Simulation summary

- Cd2Al2O4Se in P-3m1: rev-vdW-DF2 volume 14 Å³/atom
- α-As₂Te₃ in C2/m, no. 12: HSE06+D3 volume 29 Å³/atom [expt.: volume 28.35 Å³/atom (300 K, diffraction)]
- Hf3 Pd1 Sb2 Zr3 in P6̄2m, no. 189: r2SCAN+rVV10 volume 21 Å³/atom
- Ag1 Cu2 In5 in Cm, no. 8: HSE06 volume 21 Å³/atom
- Cl6 In1 Na3 in R3, no. 146: r2SCAN volume 25 Å³/atom
- Ag1 Co9 Cu2 in P1̄, no. 2, -1% (001) biaxial strain: EAM (force field) volume 12 Å³/atom
- C18F12 in C2/c: r2SCAN+D3(BJ) volume 12 Å³/atom
- Mn5Pt2PdNi2 in P4/mmm: MACE-MPA-0 (machine-learned potential) volume 14 Å³/atom